{"compound": "Y6Mg2AlIn3", "space_group": "I4mm", "method": "PET-MAD-S 1.6 (machine-learned potential)", "lowest zone-center optical phonon frequency (negative if imaginary) [cm-1]": 55.23}
{"compound": "La2Cu2GeGa", "space_group": "P-6m2", "method": "HSE06", "computed electronic band gap [eV]": 0.00}
{"compound": "β-diarsenic tritelluride", "space_group": "R-3m", "system": "uniaxial [0001] strain of -4.5%", "method": "rVV10", "strain-induced change in total energy [meV/atom]": 6.791, "axial stress under uniaxial loading (tensile positive) [GPa]": -1.679}
{"compound": "Sc3RuAg2", "space_group": "P4/mmm", "system": "uniaxial [001] strain of -1%", "method": "HSE06", "computed electronic band gap [eV]": 0.00}
{"compound": "delta-TaNO", "system": "biaxial ε∥ = -3%, (001) plane", "method": "HSE06", "computed lowest direct band-gap energy E_dir [eV]": 3.309, "experimental value": "unstrained TaNO (C2/m): smallest direct gap 2.59 eV (powder, optical)"}
{"compound": "Sr3Ga2SnSi", "space_group": "Imm2", "method": "HSE06", "mean atomic volume [Å³ per atom]": 29.1}
{"compound": "Ta2RhRu", "space_group": "P4/mmm", "method": "PBEsol", "remark": "without LO-TO splitting", "highest phonon wavenumber at q = 0 (without LO–TO splitting) [cm-1]": 166}
{"compound": "NbW5Ta2", "space_group": "I4/mmm", "method": "PBEsol", "remark": "without LO-TO splitting", "highest phonon wavenumber at q = 0 (without LO–TO splitting) [cm-1]": 253}
{"compound": "TaRu5Si4", "space_group": "P4/mmm", "method": "r2SCAN", "formation energy from the elements [eV atom⁻¹]": -0.62}
{"compound": "CuTlGeS4", "space_group": "I-4", "system": "constrained to the CuInGeS4 lattice", "method": "DD-RSH-CAM", "computed lowest direct band-gap energy E_dir [eV]": 1.851}
{"compound": "oxalonitrile", "space_group": "Pbca", "system": "at a pressure of 1 GPa", "method": "HSE06+D3", "computed lowest direct band-gap energy E_dir [eV]": 6.000}
{"compound": "ZrZn2", "space_group": "P-62m", "method": "LDA", "remark": "doubtful: it includes the strain energy of another functional's geometry", "formation energy from the elements [eV atom⁻¹]": -0.30, "experimental value": "ZrZn2 (Fd-3m): formation enthalpy -148 kJ/mol (298 K)"}
{"compound": "CaMgO2", "space_group": "P3121", "method": "rigid-ion Morse (force field)", "mean atomic volume [Å³ per atom]": 14.2}
{"compound": "CdSb2", "space_group": "P43212", "method": "HSE12+SOC", "mean atomic volume [Å³ per atom]": 35.7}
{"compound": "ordered Hf1.5Zr0.5Rh", "space_group": "P4mm", "method": "optB88-vdW", "computed electronic band gap [eV]": 0.00}
{"compound": "Sr2Ag2AsPO8", "space_group": "Amm2", "method": "r²SCAN0+SOC", "computed electronic band gap [eV]": 4.47}
{"compound": "C2H6Zn", "space_group": "P21/c", "method": "r²SCAN+D3(BJ)", "remark": "without LO-TO splitting", "highest phonon wavenumber at q = 0 (without LO–TO splitting) [cm-1]": 3108}
{"compound": "cubic lithium zinc antimonide", "method": "PBEsol", "mass per unit volume [g/cm³]": 5.145, "mean nearest-neighbour distance [Å]": 2.730, "unit cell dimension a [Å]": 6.304, "average distance from the Sb site to its 8 nearest neighbors [Å]": 2.730, "experimental value": "a = 6.23 Å (powder); LiZnSb (GaGeLi type, P63mc): density 5.222 g/cm³"}
{"compound": "Mg2NiAg", "space_group": "Fm-3m", "system": "on the lattice of Mg2PtAg", "method": "PBEsol", "net magnetic moment μ [μB per atom]": 0.00}
{"compound": "NbTiMo4", "space_group": "Cmm2", "method": "PBEsol", "compression modulus [GPa]": 229}
{"compound": "NaAlSi", "space_group": "P-6m2", "method": "PBEsol", "N(E) within ~0.2 eV of EF [states/eV per atom]": 0.247, "average vF [10⁵ m/s]": 5.339}
{"compound": "TiCo2Ga", "space_group": "Fm-3m", "system": "+3% biaxial strain in the (001) plane", "method": "r2SCAN", "lowest zone-center optical phonon frequency (negative if imaginary) [cm-1]": 202.1}
{"compound": "HfZr2S4Se2", "space_group": "Cm", "method": "r²SCAN+D3(BJ)", "mean atomic volume [Å³ per atom]": 23.6}
{"compound": "KIF2", "space_group": "P63/mmc", "system": "(10-10)-plane biaxial strain: +3%, cell clamped out of plane", "method": "HSEsol", "remark": "without LO-TO splitting", "highest phonon wavenumber at q = 0 (without LO–TO splitting) [cm-1]": 477}
{"compound": "vanadium diantimonide", "space_group": "I4/mcm", "system": "biaxial ε∥ = -1%, (110) plane", "method": "r²SCAN+D3(BJ)", "N(E) within ~0.2 eV of EF [states/eV per atom]": 0.678, "strain-induced change in total energy [meV/atom]": 3.112, "mean in-plane normal stress in the tension-positive convention [GPa]": -2.597}
{"compound": "V5Pd", "space_group": "Cmmm", "system": "at a pressure of 3 GPa", "method": "r²SCAN+SOC", "N(E) within ~0.2 eV of EF [states/eV per atom]": 0.841}
{"compound": "Ag2ZnHfTe4", "space_group": "I-4", "method": "SevenNet-l3i5 (machine-learned potential)", "lowest zone-center optical phonon frequency (negative if imaginary) [cm-1]": 22.05}
{"compound": "RbLaF4", "space_group": "P4/mmm", "method": "AM05", "remark": "without LO-TO splitting", "highest phonon wavenumber at q = 0 (without LO–TO splitting) [cm-1]": 362}
{"compound": "PtPd2In3", "space_group": "P4/mmm", "method": "r2SCAN", "formation energy from the elements [eV atom⁻¹]": -0.54}
{"compound": "Ag2SnGeBr6", "space_group": "R3", "system": "-3% uniaxial strain along [0001]", "method": "r2SCAN", "strain-induced change in total energy [meV/atom]": 0.860, "axial stress under uniaxial loading (tensile positive) [GPa]": -0.282}
{"compound": "ZnAg3", "space_group": "Pm-3m", "method": "rMS-RPBEl", "N(E) within ~0.2 eV of EF [states/eV per atom]": 0.269, "average vF [10⁵ m/s]": 12.50}
{"compound": "WGe5C6", "space_group": "C222", "method": "PET-OMat-S (machine-learned potential)", "G_VRH [GPa]": 102.3, "VRH Young's modulus [GPa]": 252.9, "Poisson's ratio from the Hill-averaged bulk and shear moduli": 0.236, "vL (polycrystal) [km/s]": 6.596, "vt (polycrystal) [km/s]": 3.877, "θD from the mean sound velocity [K]": 550.0}